First-principles data

| formula | space group | case | theory | remark | result | experiment |
|---|---|---|---|---|---|---|
| AlAu2Ir2Mn2 | I4/mmm | - | r²SCAN | - | mass density 14.49 g cm⁻³; cohesion energy 4.98 eV per atom; N(EF) 0.285 per eV per atom | - |
| Sn3Dy4O12 | P-1 | - | r²SCAN | - | E_f -2.96 eV per atom | - |
| RuSrH8 | I41/acd | - | HSE | - | calculated band gap Eg 4.51 eV | - |
| KTeOF5 | P1 | - | r²SCAN+rVV10 | - | magnetic moment 0.00 μB per atom | - |
| BeZn2Te3 | Cmc21 | - | r²SCAN+rVV10 | - | mass density 5.55 g cm⁻³; ΔE vs. competing phases 9 meV atom⁻¹; cohesion energy 2.96 eV per atom | - |
| BaLa9Al2N8 | P4mm | - | r²SCAN | the magnetic order is undecided | maximum local moment m_max 0.10 Bohr magnetons; magnetization 0.03 T; magnitude of the spin polarisation of the Fermi-level density of states 0.00 % | - |
| 2H-SnS2 | P-3m1 | - | a fit to the RPA's screening (on r²SCAN's bands) | - | screening wavenumber 1.27 Å⁻¹ | - |
| Cu5Ni2Zr2 | C2/m | - | r²SCAN | - | bulk modulus B0 164 GPa | - |
| Al7Cu9Te16 | P-4 | - | r²SCAN | - | mass density 5.36 g cm⁻³; ΔE vs. competing phases 2 meV atom⁻¹; cohesion energy 3.40 eV per atom; N(EF) 0.27 per eV per atom | - |
| PtCuBe4 | F-43m | - | MS2 | - | E_f -0.42 eV per atom | - |
| Na3Ba4CuTe4F4 | P-42m | (111) surface | r²SCAN+rVV10 | - | surface energy per unit area 0.54 J/m2 | - |
| β-gallium sesquioxide | C2/m | - | derived from HSE06, and from the study of self-trapping (r²SCAN, with the carrier's self-interaction removed), with any spin-orbit correction | - | calculated separation of the self-trapped hole level from the CBM (any SOC correction included in the gap) 2.34 eV | - |
| zinc monouranate (ZnUO4) | Pbcn | - | r²SCAN | - | calculated smallest valence-to-conduction band separation at the same k-point 1.78 eV | - |
| Zr9Li17N17 | R3m | - | HSE | - | calculated band gap Eg 0.00 eV | - |
| Ti2TlRbO5 | Cm | - | HSE | - | calculated smallest valence-to-conduction band separation at the same k-point 4.08 eV; calculated band gap including spin-orbit coupling 3.83 eV; mass density 5.15 g cm⁻³; ΔE vs. competing phases 30 meV atom⁻¹ | - |
| alpha-LiUO2(AsO4) | P-1 | - | r²SCAN+rVV10 | - | G 23 GPa; Young's modulus 58 GPa | - |
| PtPb2Se2(010) surface | P1 | - | r²SCAN | - | surface energy per unit area 0.10 J/m2 | - |
| Ni3YP3(001) surface | I4/mmm | no spin | GGA-PBEsol | - | vacuum work function 5.14 eV | - |
| GdGe26Si26N | R3m | - | r²SCAN | the magnetic order is undecided | magnetic moment 0.13 μB per atom | - |
| Ga2Ba6O9 | I4/m | - | HSE | - | calculated smallest valence-to-conduction band separation at the same k-point 4.28 eV; calculated band gap including spin-orbit coupling 4.25 eV | - |
| Ta7Hf9N24 | R3 | - | r²SCAN | - | volume 12.2 A^3/atom | - |
| ScCu2YS4 | P21/m | neutral sulfur vacancy | r²SCAN | - | change in net magnetic moment per vacancy 0.00 Bohr magnetons | - |
| orthorhombic perovskite lanthanum gallium oxide | - | - | HSE | - | calculated smallest valence-to-conduction band separation at the same k-point 5.51 eV; calculated band gap including spin-orbit coupling 5.42 eV | band gap = 4.4 eV, band gap = 4.4 eV (orthorhombic perovskite) |
| alpha-hafnium molybdate(0001) surface | - | - | r²SCAN+rVV10 | - | valence band maximum below the vacuum level 9.07 eV | - |